DFT results

Formula, Symmetry, System, Theory, Remark, Result, lab value
ordered Sn0.5Si0.5O2, "P-3m1, #164", -, HSE06, -, calculated smallest direct gap 3.349 eV, -
cubic PbZrO3, Pm-3m, started as Pmmm, GGA-PBE, -, shear modulus (Hill average) 77.60 GPa; Young's modulus (Hill average) 199.7 GPa; energy relative to the I4/m structure 12.92 meV/atom; Poisson's ratio (Hill average) 0.287; longitudinal speed of sound in a polycrystal 5.753 km/s, -
Ba2CrS6V, "P-3m1, #164", -, PET-OMat-S (machine-learned potential), -, elastic constant C44 3.08 GPa; Poisson's ratio (Hill average) 0.388, -
AlB2-type B2Mg, -, -, GGA-PBE, -, density 2.649 g/cm³; mean distance to the nearest neighbour 2.017 Å; lattice constant a 3.076 Å; lattice constant c 3.514 Å; mean distance from the Mg site to its 12 nearest neighbours 2.498 Å, "density 2.57 g/cm³ (hexagonal, 298 K), a = 3.086, c = 3.524 Å (hexagonal AlB2-type, ceramic, X-ray diffraction)"
galaxite (Al2MnO4), -, -, GGA-PBEsol, -, calculated band gap 2.2 eV, -
CuAl3, P4/mmm, -, GGA-PBE, -, lowest optical phonon at the zone centre (negative if imaginary) 90.30 cm⁻¹, -
ordered Zr0.75Hf0.25O2, "Pmm2, #25", -, r²SCAN, -, electron effective mass 0.86 m_e, -
CuGaO2, "P-6m2, #187", -, r²SCAN, doubtful: it includes the strain energy of another functional's geometry, formation energy -1.0 eV/atom, -
WMoSe4, -, "sheet, +2.4% uniaxial strain along a shortest lattice vector", Stillinger-Weber (force field), -, "energy relative to the unstrained cell 6.197 meV/atom; uniaxial stress, positive in tension 2.617 N/m", -
La2O2Se, P-3m1, +2% uniaxial strain along [0001], LDA, -, calculated band gap 2.1 eV, -
HgPb2STe2, "P3m1, #156", -, PET-MAD-S 1.6 (machine-learned potential), -, formation energy -0.3 eV/atom, -
Al3As2P, "Imm2, #44", -, LDA, -, lowest optical phonon at the zone centre (negative if imaginary) 96.39 cm⁻¹, -
Hg2SSe, P3m1, -, PBE0, -, calculated band gap 0.0 eV, -
HfO8Si2Sn, "Pmmm, #47", -, MACE-MPA-0 (machine-learned potential), -, shear modulus (Hill average) 127.3 GPa; Young's modulus (Hill average) 321.8 GPa, -
CdMgO4Pb2, "I4mm, #107", -0.8% biaxial strain in the (001) plane, r2SCAN+rVV10, -, volume 17 Å³/atom, -
CN3Nb4, "Imm2, #44", +3.6% uniaxial strain along [010], GGA-PBEsol, -, "density of states within about 0.2 eV of the Fermi level 0.406 states/eV per atom; energy relative to the unstrained cell 31.04 meV/atom; uniaxial stress, positive in tension 25.23 GPa", -
BiS2, C2/m, -1.6% uniaxial strain along [100], GGA-PBE, -, hole mass (harmonic mean over directions) 0.298 m_e, -
MgCdSnGeO6, R3, -, GGA-PBE, -, hole mass (harmonic mean over directions) 2.083 m_e, -
MoS2SnTe2, -, "atomically thin sheet, on the lattice of MoReS2Te2", GGA-PBE, -, calculated band gap 0.0 eV, -
Ag3Cu3GeSn, "Pmm2, #25", on the lattice of Ag3Cu3SnSb, GGA-PBEsol, -, mean distance to the nearest neighbour 2.715 Å; mean distance from the Ge site to its 12 nearest neighbours 2.801 Å, -
Ge2PdPt3Si2, "Pm, #6", at 8 GPa, PET-OMat-S (machine-learned potential), -, volume 15 Å³/atom, -
O4TaTi, "P-4m2, #115", -, MACE-MPA-0 (machine-learned potential), -, volume 11 Å³/atom, -
InGaSnO5, P2/m, -1.5% biaxial strain in the (001) plane, GGA-PBE, -, calculated smallest direct gap 1.361 eV, -
B2K2O6V, "R-3m, #166", -, PBE+U, -, volume 12 Å³/atom, -